Calculated properties

optB88-vdW run on tetragonal Re2Al (space group #139) finished: unit-cell parameter a = 2.997 Å, unit-cell edge length c = 9.664 Å [experiment: a = 2.98, c = 9.58 Å (powder)]
AM05 run on chalcopyrite zinc germanium arsenide finished: aggregate shear modulus = 40.7 GPa, orientation-averaged Young's modulus = 101 GPa, isotropic Poisson's ratio = 0.244, single-crystal elastic constant C11 = 104 GPa, single-crystal elastic constant C12 = 47.1 GPa, single-crystal elastic constant C13 = 47.7 GPa
LAK run on orthorhombic OsB2 (space group Pmmn) finished: unit-cell parameter a = 2.888 Å, b-axis lattice constant = 4.694 Å, unit-cell edge length c = 4.098 Å [experiment: a = 4.673, b = 2.87, c = 4.079 Å (orthorhombic OsB2 type, single crystal, 100 K, Pmmn setting, single-crystal XRD, on the paper's own axes)]
vdW-DF-cx run on orthorhombic terbium manganite (remark: 4f moments left out) finished: site-resolved spin magnetic moment of Mn = 2.99 μ_B [experiment: ordered moment = 3.95 μB (for Mn, the largest moment in an elliptical cycloid, at 12 K, by neutron diffraction, on a powder)]
rVV10 run on cubic GdIr2 (space group #227) finished: formation enthalpy = -0.80 eV atom⁻¹ [experiment: formation enthalpy = -210 kJ/mol (powder, direct synthesis calorimetry)]
CAM-B3LYP run on scheelite-type BaWO4 (space group I41/a), on the r2SCAN structure finished: calculated direct band gap = 9.60 eV
rVV10 run on rock-salt lanthanum antimonide (space group #225) finished: formation enthalpy = -1.25 eV atom⁻¹ [experiment: formation enthalpy = -261.1 kJ/mol, or -1.353 eV/atom (300 K, direct-reaction isoperibol calorimetry)]
BEEF-vdW run on hexagonal rhenium tetraboride (space group #194) finished: mean atomic volume = 8.1 Å3/atom